Calculated properties

Compound	Symmetry	expt.	Theory	Result
delafossite AgAlO2	R-3m	optical gap = 3.6 eV (powder, diffuse reflectance)	r2SCAN+SOC	computed widest gap near the Fermi level 1.856 eV; computed gap between filled and empty levels 1.856 eV
tetragonal AlPt₂Co₃	No. 123	-	MS0	magnetic moment 0.87 μB/atom